First-principles data

r²SCAN run on rock-salt TiC (remark: without LO-TO splitting) finished: top optical phonon = 509 cm⁻¹
GGA-PBEsol run on Sr2IrPtIn4 (Amm2) (remark: without LO-TO splitting) finished: top optical phonon = 158 cm⁻¹
GGA-PBEsol run on La4Ru4Si3Ge (I4mm), pressurized to 1 GPa (remark: without LO-TO splitting) finished: top optical phonon = 360 cm⁻¹
HSE run on L12 VPd3, +0.75% [111] uniaxial strain (remark: not the ground state; doubtful; without LO-TO splitting) finished: top optical phonon = 207 cm⁻¹
GGA-PBEsol run on Cd2SeTe (Pmn21) (remark: without LO-TO splitting) finished: top optical phonon = 182 cm⁻¹
r²SCAN run on Ca3ZnO4 (Cmmm), -1.6% uniaxial strain along [001] (remark: without LO-TO splitting) finished: top optical phonon = 532 cm⁻¹
MACE-MPA-0 (machine-learned potential) run on 1T-PdSe2, +2% [0001] uniaxial strain (remark: without LO-TO splitting) finished: top optical phonon = 193 cm⁻¹ [experiment: unstrained PdSe2 (orthorhombic puckered pentagonal layered, Pbca): highest zone-centre phonon 271.5 cm⁻¹ (300 K, Raman)]
PET-OMAD-S (machine-learned potential) run on MgPb3Sn2S6 (P3m1), on the lattice of MgPb3Sn2Se6 (remark: without LO-TO splitting) finished: top optical phonon = 272 cm⁻¹
r²SCAN run on Na2TlGaSe6 (Cm) (remark: without LO-TO splitting) finished: top optical phonon = 217 cm⁻¹
PET-OMat-S (machine-learned potential) run on Zn5Ga2S8 (I-4m2) (remark: without LO-TO splitting) finished: top optical phonon = 353 cm⁻¹
GGA-PBEsol run on Cs2AuBr (R3m) (remark: without LO-TO splitting) finished: top optical phonon = 79 cm⁻¹
HSE run on Nb3Ru (Fm-3m) (remark: without LO-TO splitting) finished: top optical phonon = 238 cm⁻¹